InMg₁₄Ag₄SbTe₂₀ in I4̄ | r²SCAN+rVV10 | volume: 33.3 Å³ per atom
ordered PdTe₁.₅S₀.₅ in P6₃/mmc | r²SCAN+rVV10 | volume: 22.8 Å³ per atom
hexagonal BiPO4 in P3121 | r²SCAN | volume: 15.3 Å³ per atom [measured: volume 15.08 Å³/atom (diffraction)]
SmLaO₃ in P3̄m1 | r²SCANh | volume: 15.5 Å³ per atom
Ti₄Hf₁₅C₁₆As₄ in P3̄m1 | r²SCAN+rVV10 | volume: 13.1 Å³ per atom
LaPb₂Cl₂F₅ in C2/m | r²SCAN+rVV10 | volume: 17.0 Å³ per atom
Ge3Si3N8 in P-6 | HSE | volume: 11.3 Å³ per atom
Zn₈Ni₃Ca in I4₁/amd | r²SCAN | volume: 14.4 Å³ per atom